Compound & Space group & Method & Result & lab value \\
\hline
In4GeBi2Te & I-42m, no. 121 & r²SCAN & density 6.28 g/cm³; energy above competing phases 8 meV/atom; cohesive energy 2.69 eV/atom; states at Fermi level 0.01 per eV per atom & - \\
ScHf3 & Cmcm, no. 63 & r²SCAN & density 10.62 g/cm³; energy above competing phases 4 meV/atom; cohesive energy 5.78 eV/atom; states at Fermi level 0.60 per eV per atom & - \\
orthorhombic Co2Si & - & r2SCAN+rVV10 & bulk modulus 242 GPa & - \\
ABW-type CsAlSiO4 & - & HSE06 & volume 16.6 Å³/atom & volume = 16.22 Å³/atom (diffraction) \\